[r²SCAN+rVV10] orthorhombic Cs5AsS4Br2 [Amm2]: absolute value of eQV_zz/h at the bromine nucleus = 28.7 MHz, max. NQR freq. (Br) = 14.4 MHz
[DFT (r2SCAN)] rhombohedral Ba2Sr(AsO4)2 [R-3m]: electric field gradient (EFG) Vzz at barium nuclei = -11.1 ×10²¹ V/m², quadrupole asymmetry parameter for barium = 0.00, absolute value of eQV_zz/h at the barium nucleus = 63.4 MHz, max. NQR freq. (Ba) = 31.7 MHz, electric field gradient (EFG) Vzz at strontium nuclei = -9.63 ×10²¹ V/m², quadrupole asymmetry parameter for strontium = 0.00
[DFT (r2SCAN)] monoclinic KNa2SnF8 [P2/m]: magnetization M = 0.0 μB/atom
[DFT (r2SCAN)] LaSc5Ru6 [Immm]: interband ε2 at 3 eV = 14, interband ε2 at 5 eV = 12
[DFT (r2SCAN)] Y4C2BiS [P-6m2]: calculated VBM–CBM gap = 0.0 eV
[r²SCAN+rVV10] tetragonal YCuTe2 [P-421m]: calculated VBM–CBM gap = 1.0 eV; vs lab value: YCuTe2 (low-temperature trigonal, P-3m1): band gap 0.6 eV (ceramic)
[r²SCAN shifted to the HSE06 gap] tetragonal KBe4P3 [P4/mmm]: calculated offset of the absorption onset above the band gap = 0.33 eV, threshold energy for direct absorption of 10 per micrometer = 4.03 eV, direct optical absorption coefficient α at λ = 589 nm = 3.1 per μm, ideal solar cell efficiency for a 0.5 μm thick absorber with direct absorption only = 21.2 %
[r²SCAN+rVV10] rhombohedral GdTlPo2 [R-3m]: atomic volume = 37 Å³ per atom
[r²SCAN+rVV10] monoclinic RbTl5Br6 [C2/m]: electric field gradient (EFG) Vzz at rubidium nuclei = -0.24 ×10²¹ V/m², quadrupole asymmetry parameter for rubidium = 0.12, absolute value of eQV_zz/h at the rubidium nucleus = 0.788 MHz, max. NQR freq. (Rb) = 0.395 MHz
[DFT (r2SCAN)] olivine-type Na2ZnCl4: electron density-of-states effective mass = 0.47 mₑ, electron effective density of states (Nc) at 300 K = 8.1e+18 cm⁻³, spacing of the two lowest CBs = 0.61 eV, hole eff. mass = 3.7 mₑ, density of states effective mass of holes = 4.4 mₑ, valence-band effective DOS at 300 K = 2.3e+20 cm⁻³
[r²SCAN+rVV10 shifted to the HSE06 gap] trigonal Ba3U2SnS9 [P-3m1]: n∞ = 3.45, electronic contribution to the dielectric constant = 11.9, index of refraction n for 589 nm light = 1.94, long-wavelength refractive-index anisotropy = 0.383, Δn(589 nm) = 0.193, threshold energy for direct absorption of 1 per micrometer = 1.24 eV
[DFT (r2SCAN)] Y2ZrZn [P4/mmm]: Y 4d electron count per atom (filled states) = 2.3, centre of gravity of the occupied Y 4d states with respect to the Fermi energy = -1.37 eV, Zr 4d electron count per atom (filled states) = 3.1, centre of gravity of the occupied Zr 4d states with respect to the Fermi energy = -0.93 eV, Zn 3d electron count per atom (filled states) = 9.9, centre of gravity of the occupied Zn 3d states with respect to the Fermi energy = -7.25 eV
[r²SCAN+U+rVV10] monoclinic MnAuBr6 [C2/m]: average Bader volume of Mn = 11.0 Å3, average Bader volume of Au = 22.8 Å3, average Bader volume of Br = 32.8 Å3
[DFT (r2SCAN)] orthorhombic UMoB4 [Cmmm]: nearest-neighbour B–B distance = 1.74 Å, nearest-neighbour bond length d(Mo–B) = 2.35 Å, nearest-neighbour bond length d(U–B) = 2.68 Å
[r²SCAN+rVV10] triclinic C8H18N2O4 [P-1]: dE_g/dP = -34.2 meV/GPa, calculated band gap volume deformation potential = 0.57 eV, calculated change in the smallest direct energy gap per unit volumetric strain = 0.99 eV, B = 16.8 GPa
[DFT (r2SCAN)] rhombohedral LaMgAg2Au4 [R-3m]: absolute value of eQV_zz/h at the magnesium nucleus = 0.893 MHz, max. NQR freq. (Mg) = 0.268 MHz, electric field gradient (EFG) Vzz at silver nuclei = 5.50 ×10²¹ V/m², quadrupole asymmetry parameter for silver = 0.00
[DFT (r2SCAN)] cubic Y3ZnN [Pm-3m]: interband ε2 at 0.5 eV = 29, interband ε2 at 0.75 eV = 18, interband ε2 at 1 eV = 14, interband ε2 at 1.25 eV = 13, interband ε2 at 1.5 eV = 11, interband ε2 at 2 eV = 17
[DFT (r2SCAN)] Cr2CoRh [Pmmm]: N(EF) = 0.88 per eV per atom
[DFT (r2SCAN)] hexagonal LaSc2Zn6 [P6/mmm]: unscreened Drude plasma frequency ħω_p = 4.07 eV, smallest principal value of unscreened ħω_p = 3.29 eV, energy of the lowest plasmon mode = 12.99 eV, localized surface plasmon resonance quality factor −ε1/ε2 at 633 nm = 0.48, percentage of solar radiation absorbed by an opaque slab = 38 %, VLT (10 nm film) = 33 %
[DFT (r2SCAN)] NbMnRuIr [F-43m]: volume-normalised absorption cross-section of a small spherical particle in water over 400–700 nm = 6.3 μm²/μm³, volume-normalised absorption cross-section of a small spherical particle in water over 700–1350 nm = 3.5 μm²/μm³
[DFT (r2SCAN)] tetragonal Pd2AuZn4 [I4/mmm]: unscreened Drude plasma frequency ħω_p = 6.06 eV, smallest principal value of unscreened ħω_p = 4.80 eV, energy of the lowest plasmon mode = 11.60 eV, localized surface plasmon resonance quality factor −ε1/ε2 at 633 nm = 2.0, percentage of solar radiation absorbed by an opaque slab = 23 %, VLT (10 nm film) = 45 %
[DFT (r2SCAN)] tetragonal BaAgF4 [I4/mcm]: stiffness matrix element C11 = 68.1 GPa, stiffness matrix element C12 = 44.5 GPa, stiffness matrix element C13 = 47.8 GPa, stiffness matrix element C33 = 93.2 GPa, stiffness matrix element C44 = 18.4 GPa, stiffness matrix element C66 = 22.7 GPa
[DFT (r2SCAN)] ScMgAg4 [Cmmm]: nearest-neighbour Ag–Ag distance = 2.87 Å, nearest-neighbour bond length d(Mg–Ag) = 2.87 Å, nearest-neighbour bond length d(Sc–Ag) = 2.87 Å
[DFT (r2SCAN)] hexagonal MnPtZn [P-62m]: intraband plasma frequency = 3.36 eV, RMS Fermi velocity = 3.84 ×10⁵ m/s, resistivity–mean free path product (ρλ) = 18.5 ×10⁻¹⁶ Ω m², ωp,min = 2.78 eV, maximum plasma frequency = 3.62 eV, resistivity × MFP along the best axis = 15.9 ×10⁻¹⁶ Ω m²